{"formula": "InBP₂", "sg": "P3m1", "xc": "PET-MAD-S 1.6 (machine-learned potential)", "elastic stiffness c44 [GPa]": 43.14, "Poisson's ratio from the Hill-averaged bulk and shear moduli": 0.271, "calculated Vickers hardness (empirical relation) [GPa]": 7.299, "longitudinal wave velocity of the polycrystalline aggregate [km s⁻¹]": 5.987, "transverse sound velocity v_t of the polycrystalline aggregate [km s⁻¹]": 3.356, "elastic Debye temperature θ_D [K]": 423.2}
{"formula": "BaLaAuSi₃", "sg": "Amm2", "xc": "DFT-PBEsol", "electronic density of states near the Fermi level (within about 0.4 eV) [states/eV per atom]": 0.489}
{"formula": "ordered Mg₀.₅Zn₀.₅O", "sg": "Cmmm", "case": "under biaxial strain of +1.6% in the (001) plane, other dimensions fixed", "xc": "HSE06@PBE", "computed minimum vertical band gap [eV]": 3.600, "experiment": "Mg0.5Zn0.5O (alloy, P63mc): band gap = 4.5 eV (film)"}
{"formula": "NaInSi2O6", "sg": "C2/c", "xc": "DFT-PBEsol", "average In-site bond length (6 nearest neighbors) [Å]": 2.152}
{"formula": "K₂RuCl₃Br₃", "sg": "R3m", "case": "biaxially strained by +3% in the (0001) plane", "xc": "DFT-PBEsol", "magnetization M [μB per atom]": 0.22}
{"formula": "Mg₂TiSiO₆", "sg": "R3", "case": "biaxially strained by +1.6% in the (101̄0) plane", "xc": "DFT-r2SCAN", "atomic volume [Å3/atom]": 9.7}
{"formula": "rocksalt LaP", "sg": "Fm3̄m", "xc": "DFT-PBEsol", "remark": "without LO-TO splitting", "top zone-centre optical mode [1/cm]": 169}
{"formula": "B₂NP", "sg": "P6̄m2", "xc": "rev-vdW-DF2", "atomic volume [Å3/atom]": 12.3}